DFT results

## ZnZr2Al2 (No. 139)
r²SCAN+rVV10 results
near-Fermi-level density of states (DOS, window half-width ≈ 0.2 eV): 0.755 states/eV per atom

## Zn2AgZr (No. 225)
r2SCAN results
unit-cell parameter a: 6.426 Å
calculated density: 8.255 g/cm^3
⟨dNN⟩: 2.783 Å

## InSbS2Se (P21/m)
PBEsol+D3(BJ) results
remark: doubtful: it includes the strain energy of another functional's geometry
formation energy from the elements: -0.37 eV per atom

## CuAuSrSi2 (No. 119), +1.6% [001] uniaxial strain
PBEsol results
near-Fermi-level density of states (DOS, window half-width ≈ 0.2 eV): 0.308 states/eV per atom
strain energy: 1.774 meV atom⁻¹
uniaxial stress σ (positive in tension): 1.981 GPa

## InLuY2Mg2 (No. 164)
MS-PBEl results
formation energy from the elements: -0.29 eV per atom

## PoGa2S4 (No. 87)
PBEsol results
formation energy from the elements: -0.52 eV per atom

## CuPdEu2P2 (No. 187)
PBEsol results
magnetic moment per atom: 2.25 Bohr magnetons per atom

## Pb4Mg3S7 (No. 166), +0.75% [0001] uniaxial strain
PBEsol results
minimum optical phonon frequency ω_min at the Γ point (imaginary modes negative): 31.75 cm^-1

## cubic ZrMnF6, (001) in-plane biaxial strain of +0.5%
PBEsol results
remark: without LO-TO splitting
highest optical phonon frequency at Γ: 622 cm^-1

## ordered Hf0.5Zr0.5O2 (No. 11)
r2SCAN results
B0: 172 GPa

## rock-salt TaC (Fm-3m), +1.5% uniaxial strain along [111]
HSE06 results
minimum optical phonon frequency ω_min at the Γ point (imaginary modes negative): 553.5 cm^-1

## PbBaO3 (No. 160)
HSE06 results
mean atomic volume: 15.6 Å^3/atom
experimental value: PbBaO3 (C2/m): volume = 15.47 Å³/atom (diffraction)

## Ni2IrNb3 (No. 123)
r2SCAN results
mean atomic volume: 14.7 Å^3/atom

## InNiTi (No. 194)
PBEsol results
stiffness matrix element C33: 190.7 GPa
stiffness matrix element C44: 36.34 GPa
ħω_p (directional average): 4.521 eV
intraband plasma frequency ωp (E ∥ ab): 2.731 eV
intraband plasma energy for polarisation parallel to the c axis: 6.812 eV
ρ0λ averaged over transport directions: 9.830 10⁻¹⁶ Ω m²

## IrAgCu2 (P4/mmm)
HSE06 results
remark: without LO-TO splitting
highest optical phonon frequency at Γ: 214 cm^-1

## BaNa2La (P4/mmm)
BLYP results
remark: without LO-TO splitting
highest optical phonon frequency at Γ: 128 cm^-1

## Pt9TiHf2 (No. 164)
PET-OMAD-S (machine-learned potential) results
remark: without LO-TO splitting
highest optical phonon frequency at Γ: 208 cm^-1

## ZnCdGeO4 (No. 26)
r²SCAN0 results
calculated minimum direct band gap: 3.157 eV

## AgMgSe2O6 (No. 12)
r2SCAN results
formation energy from the elements: -1.11 eV per atom

## Sc4S3O3 (No. 5)
r2SCAN results
hole eff. mass (directional harmonic avg.): 0.700 m_0
VRH shear modulus G: 50.82 GPa
polycrystalline Young's modulus (Hill): 130.3 GPa
Poisson's ratio (Voigt–Reuss–Hill average): 0.282
aggregate compressional wave velocity VP: 7.306 km/s

## GaPdO2 (No. 194)
SevenNet-l3i5 (machine-learned potential) results
mean atomic volume: 12.0 Å^3/atom

## NiFe7 (No. 166)
AM05 results
magnetic moment per atom: 2.33 Bohr magnetons per atom

## wurtzite BP (No. 186), (11-20) in-plane biaxial strain of +0.75%
LDA results
mean atomic volume: 11.5 Å^3/atom
experimental value: unstrained BP (F-43m): volume = 11.77 Å³/atom (diffraction)

## Mo6B3C (No. 38)
HSE06 results
formation energy from the elements: -0.21 eV per atom